crystal; symmetry; system; theory; remark; result; observed
diplatinum silicide; P-62m; ε_[1-100] = +3%, uniaxial; MACE-MPA-0 (machine-learned potential); -; volume 14.9 Å³ per atom; unstrained Pt2Si (I4/mmm): volume 15.49 Å³/atom (diffraction)
ordered Mg0.5Zn0.5S0.75Se0.25; Amm2; under biaxial strain of +2% in the (100) plane; GGA-PBE; -; volume 23.0 Å³ per atom; -
SiSe2; Ibam; -; PBE0; -; computed smallest direct gap 3.278 eV; -
PbZnEr; F-43m; under biaxial strain of +3% in the (001) plane; GGA-PBEsol; not the ground state; "density of states within about 0.2 eV of the Fermi level 2.413 states/eV per atom; mean Fermi velocity 0.818 10⁵ m/s; spin polarisation near the Fermi level -88.12 %; largest spin moment on one atom 2.346 μB; energy relative to the unstrained cell 11.89 meV/atom; mean in-plane stress, positive in tension 2.582 GPa"; -
LaSiGeTaO8; I-4m2; -1.5% biaxial strain in the (100) plane; GGA-PBEsol; doubtful; mean electron mass 1.99 electron masses; -
Ge2Bi3SbTe8; -; sheet, +3% biaxial strain in its plane; HSE06@PBE; -; ionization potential 5.42 eV; -
strontium oxide; P4/nmm; -; rev-vdW-DF2; doubtful: the cell is unstable against strain in DFT; "elastic constant C11 -30.83 GPa; elastic constant C12 253.2 GPa; elastic constant C13 -13.43 GPa; elastic constant C33 73.50 GPa; elastic constant C44 4.51 GPa"; -
SnCu2Ag; F-43m; -; PET-MAD-S 1.6 (machine-learned potential); -; "elastic constant C11 96.16 GPa; elastic constant C12 107.1 GPa; elastic constant C44 26.01 GPa"; -